Calculated properties

With TASK, we obtain for rhombohedral ordered MgS0.5Se0.5 (space group R-3m, #166) a calculated minimum direct band gap of 5.126 eV.
With N12, we obtain for rock-salt SnTe (space group Fm-3m) (+2% biaxial strain in the (111) plane) a mean atomic volume of 32.1 A^3/atom. Measurements on unstrained SnTe (Fm-3m) find a volume of 31.45 Å³/atom (diffraction).
With r²SCAN, we obtain for Cd3ZnS3Se (space group P3m1) a ΔEf of -0.81 eV atom⁻¹.
Calculations on CuAgMnSiTe4 (space group I-4) (on the lattice of CuAgHgSiTe4) with GGA-PBEsol yield a net magnetization of 0.62 μB per atom.